DFT results

[SevenNet-0 (machine-learned potential)] orthorhombic TaSnS4 (Cmmm, no. 65), at 3 GPa: volume = 22 Å³/atom
[HSE06@PBE] trigonal ordered Cd0.5Zn0.5S0.5Se0.5 (P3m1, no. 156), +1.5% biaxial strain in the (0001) plane: theoretical band gap = 1.7 eV [experiment: Cd0.5Zn0.5S0.5Se0.5 (wurtzite, P63mc): band gap 2.43 eV (film, 300 K, optical transmission)]
[PBE+D3(BJ)] tetragonal AgO4I (I-42m, no. 121): volume = 16 Å³/atom [experiment: AgO4I (I41/a): volume 14.51 Å³/atom (diffraction)]
[DFT-PBEsol] orthorhombic ordered InAs0.75Sb0.25 (Amm2, no. 38): longest distance from As to its first shell of neighbours = 2.685 Å
[DFT-PBEsol] tetragonal TiCoCu2 (P4mm, no. 99), +1.5% biaxial strain in the (001) plane: density of states at the Fermi level = 0.471 states/eV per atom, mean Fermi velocity = 3.434 10⁵ m/s, energy relative to the unstrained cell = 4.798 meV/atom, mean in-plane stress, positive in tension = 4.426 GPa
[MACE-MPA-0 (machine-learned potential)] trigonal In2NP (P3m1, no. 156): bulk modulus = 82 GPa
[Tersoff (force field)] zincite (ZnO), +2% uniaxial strain along [11-20], other dimensions held (remark: without LO-TO splitting): highest zone-center phonon = 668 cm-1 [experiment: unstrained ZnO (P63mc): highest zone-centre phonon 551.7 cm⁻¹ (single crystal, 10 K, inelastic neutron scattering)]
[DFT-PBE] tetragonal BiTaSe4 (I41/amd, no. 141): volume = 62 Å³/atom
[PET-OMat-S (machine-learned potential)] tetragonal TiCoNiAl (P4mm, no. 99): elastic constant C44 = 83.12 GPa, Poisson's ratio (Hill average) = 0.334, longitudinal speed of sound in a polycrystal = 6.096 km/s, transverse speed of sound in a polycrystal = 3.045 km/s, elastic Debye temperature = 435.4 K
[rev-vdW-DF2] trigonal SnCd2Se2Te (P3m1, no. 156): formation energy = -0.4 eV/atom
[DFT-r2SCAN] rhombohedral Zr3Mn3Bi2 (R32, no. 155), on the lattice of Zr3Mo3Bi2: density of states within about 0.2 eV of the Fermi level = 0.867 states/eV per atom, spin polarisation near the Fermi level = -3.88 %, largest spin moment on one atom = 3.571 μB
[DFT-PBEsol] stishovite (SiO2) (P42/mnm, no. 136): lattice constant a = 4.187 Å, lattice constant c = 2.676 Å, density = 4.253 g/cm³, mean distance to the nearest neighbour = 1.763 Å [experiment: a = 4.18, c = 2.667 Å (stishovite), density 4.287 g/cm³ (stishovite, X-ray density)]
[Stillinger-Weber (force field)] Zn3S2Se (P3m1), +1.2% biaxial strain in the (0001) plane: volume = 21 Å³/atom
[GLLB-SC] monoclinic SnGeSiN4 (Cm, no. 8), -1% biaxial strain in the (001) plane: theoretical smallest direct gap = 2.448 eV
[PBEsol+D3] matlockite-type BaFCl: hole mass (harmonic mean over directions) = 1.415 m_e
[DFT-PBEsol] cubic SrSeO4 (F-43m, no. 216): electron effective mass = 0.41 m_e
[MACE-MPA-0 (machine-learned potential)] monoclinic TaIrO4 (P21/c, no. 14): lowest optical phonon at the zone centre (negative if imaginary) = -77.19 cm⁻¹
[DFT-PBEsol] Ga3P2As (I-4m2), on the lattice of In3P2As: mean distance to the nearest neighbour = 2.566 Å, mean distance from the Ga site to its 4 nearest neighbours = 2.576 Å
[AM05] trigonal TiS2 (P-3m1, no. 164), -1.2% uniaxial strain along [1-100]: density of states within about 0.2 eV of the Fermi level = 0.200 states/eV per atom, mean Fermi velocity = 3.600 10⁵ m/s
[DFT-HSE06] zinc blende CdTe (F-43m, no. 216), +1% biaxial strain in the (111) plane: theoretical band gap = 1.3 eV [experiment: unstrained CdTe (cubic, F-43m): band gap 1.44 eV (direct)]
[MS2] monoclinic TaNb2C3 (C2/m, no. 12), C2/m order with 44% unlike pairs (remark: doubtful: it includes the strain energy of another functional's geometry): formation energy = -0.5 eV/atom
[PBE+U] Cs4V2O7 (P63/mmc): formation energy = -2.4 eV/atom
[AM05] B1 ScN, +3% uniaxial strain along [001]: volume = 11 Å³/atom [experiment: unstrained ScN (Fm-3m): volume 11.46 Å³/atom (diffraction)]
[SevenNet-l3i5 (machine-learned potential)] tetragonal Li2VNbO6 (P4/m, no. 83): elastic constant C44 = 63.11 GPa, Poisson's ratio (Hill average) = 0.248, longitudinal speed of sound in a polycrystal = 8.139 km/s, transverse speed of sound in a polycrystal = 4.712 km/s, elastic Debye temperature = 702.4 K
[PBE0@PBE] orthorhombic LiAgGeO3 (Pmm2, no. 25): theoretical smallest direct gap = 3.266 eV
[AM05] cubic LiPt7 (Fm-3m, no. 225): volume = 14 Å³/atom [experiment: volume 14.41 Å³/atom (diffraction)]
[DFT-PBEsol] GeBi2Te4, two-dimensional crystal, -0.5% biaxial strain in its plane: lowest optical phonon at the zone centre (negative if imaginary) = 31.84 cm⁻¹
[optB88-vdW] ZnSbBiS (P4/nmm), at 3 GPa: density of states within about 0.2 eV of the Fermi level = 0.230 states/eV per atom
[DFT-r2SCAN] cubic ordered K0.75Rb0.25NaSe (P-43m, no. 215): theoretical band gap = 2.5 eV
[PET-OMAD-S (machine-learned potential)] GeSi5N8 (Pm), -1% uniaxial strain along [010]: volume = 11 Å³/atom
[DFT-PBEsol] TbCo2Ni3 (Cmmm), -2% biaxial strain in the (100) plane: volume = 13 Å³/atom
[PET-OMat-S (machine-learned potential)] rhombohedral HfSi4C5 (R3m, no. 160): formation energy = -0.2 eV/atom